First-principles data

PBEsol run on A15 V₃Si finished: formation enthalpy = -0.52 eV/atom [experiment: formation enthalpy -185.6 kJ/mol (powder, calorimetry)]
TPSS run on InBPSb in #160 finished: directional harmonic mean hole mass ⟨1/mh*⟩⁻¹ = 0.159 m0
AM05 run on hexagonal NiTe finished: DOS within ~0.2 eV of EF = 0.548 states/eV per atom
PBEsol run on O3-RhNaO₂ in #166, under biaxial strain of -3% in the (0001) plane finished: directional harmonic mean hole mass ⟨1/mh*⟩⁻¹ = 3.223 m0, E_strain = 19.32 meV atom⁻¹, average of the two in-plane principal stresses (tension taken as positive) = -9.472 GPa
PBEsol run on CuScS₂ in #156, uniaxially strained by +1.6% along [0001] finished: strain averaged over the two transverse directions = -0.426 %
PET-OMat-S (machine-learned potential) run on ε-TiH₂ finished: lowest zone-centre optic mode frequency (negative when imaginary) = 1060 cm⁻¹
GW (G0W0 from PBE) run on zinc-blende InP, under biaxial strain of -0.75% in the (111) plane finished: calculated bandgap = 1.21 eV [experiment: unstrained InP (sphalerite, F-43m): band gap 1.35 eV (at Γ)]
revPBE run on stishovite (SiO2) in P42/mnm finished: volume = 8.2 A^3/atom [experiment: volume 7.75 Å³/atom (diffraction)]
PBE run on CsCl-type AuY finished: DOS within ~0.2 eV of EF = 0.605 states/eV per atom, mean Fermi velocity ⟨vF⟩ = 6.055 10⁵ m/s, GH = 30.56 GPa, Young's modulus E in the Hill approximation = 81.93 GPa, stiffness matrix element C11 = 121.5 GPa, stiffness matrix element C12 = 67.80 GPa
PBEsol run on InBNAs in #160, in the unit cell of InBNP finished: average nearest-neighbor distance = 1.801 Å, average of the 3 shortest interatomic distances from the As site = 2.077 Å
PET-MAD-S 1.6 (machine-learned potential) run on AlCu₂Pt in #164 finished: volume = 13.5 A^3/atom
r2SCAN run on YSeF in #166 finished: volume = 21.9 A^3/atom [experiment: YSeF (Pnma): volume 21.28 Å³/atom (diffraction)]
PBE run on rock-salt HfC finished: volume = 12.6 A^3/atom
MACE-MPA-0 (machine-learned potential) run on rock-salt TaC, under biaxial strain of +1.6% in the (001) plane finished: lowest zone-centre optic mode frequency (negative when imaginary) = 391.3 cm⁻¹
PET-OMat-S (machine-learned potential) run on hexagonal MgB₂, under 20 GPa pressure (remark: without LO-TO splitting) finished: highest Γ-point phonon frequency = 747 cm⁻¹
PET-OMAD-S+D3(BJ) (machine-learned potential) run on cubic diamond (C), +2% biaxial strain parallel to (001), zero out-of-plane strain finished: E_strain = 15.00 meV atom⁻¹, average of the two in-plane principal stresses (tension taken as positive) = 21.04 GPa
PBEsol+D3 run on ZnCsCl₃ in #221 finished: formation enthalpy = -1.64 eV/atom
PBEsol run on cristobalite-like BPO₄, +1.5% biaxial strain parallel to (001), zero out-of-plane strain finished: conduction-band effective mass = 0.58 m0
rSCAN run on 2H-Si finished: calculated smallest valence-to-conduction band gap at the same k-point = 1.355 eV [experiment: Si (Fd-3m): smallest direct gap 3.48 eV]
PBE run on NbC in #194, in the unit cell of NbN (remark: doubtful) finished: mean Fermi velocity ⟨vF⟩ = 4.299 10⁵ m/s
mBJ run on ScInN2 in P-4m2 finished: directional harmonic mean hole mass ⟨1/mh*⟩⁻¹ = 1.166 m0
PBEsol run on rhombohedral AlF₃, under biaxial strain of +3% in the (0001) plane (remark: doubtful) finished: lattice thermal conductivity (κxx + κyy + κzz)/3 at 300 K = 15.10 W/m·K, phonon thermal conductivity perpendicular to the c-axis at 300 K = 14.64 W/m·K, c-axis component of the lattice thermal conductivity tensor at 300 K = 16.01 W/m·K, lattice thermal conductivity (κxx + κyy + κzz)/3 at 300 K with one isotope per element = 15.10 W/m·K [experiment: AlF3 (phase not stated): thermal conductivity 0.31 W/(m K) (cross-plane, 0.194-0.544 um film on sapphire)]
PBEsol run on RuMoN in I-4m2 finished: mass per unit volume = 10.12 g/cm3, average nearest-neighbor distance = 2.042 Å, cell length a = 4.116 Å, unit-cell parameter c = 8.174 Å, average of the 3 shortest interatomic distances from the Ru site = 2.091 Å
PET-OMAD-S (machine-learned potential) run on Al₈OsRu₃ in #71 finished: volume = 13.7 A^3/atom